Simulation summary

r2SCAN meta-GGA run on La2Ni2I (P-1) finished: incompressibility = 50 GPa
r2SCAN meta-GGA run on LuRu2In (Fm-3m) finished: incompressibility = 154 GPa
r2SCAN meta-GGA run on Ca2AcSbO6 (Pc) finished: incompressibility = 131 GPa
r2SCAN meta-GGA run on KTmPb2 (P4/mmm), no spin finished: incompressibility = 33 GPa
r²SCAN+U run on Sm₂CoAlO₆ (No. 14) finished: incompressibility = 203 GPa
r2SCAN meta-GGA run on GeF₃ (No. 14) finished: incompressibility = 17 GPa
r2SCAN meta-GGA run on ordered Nb₃Sn₀.₂₅Ge₀.₇₅ (No. 202) finished: incompressibility = 180 GPa
r²SCAN+rVV10 run on LiClF₂ (No. 5) finished: incompressibility = 26 GPa
r2SCAN meta-GGA run on sodium iodide (No. 194) finished: incompressibility = 13 GPa [expt.: NaI (Fm-3m): bulk modulus 16.1 GPa (295 K, average of room-temperature measurements in Landolt-Börnstein)]
r²SCAN+U run on rutile-type manganous fluoride finished: incompressibility = 94 GPa [expt.: bulk modulus 85 GPa (rutile, 298 K, pressure derivative fixed at 4.2, high-pressure X-ray diffraction)]
r²SCAN+rVV10 run on LiCu₅Be(BF₄)F₁₂ (No. 2) finished: incompressibility = 62 GPa
r2SCAN meta-GGA run on La₂AlRhO₆ (No. 148) finished: incompressibility = 197 GPa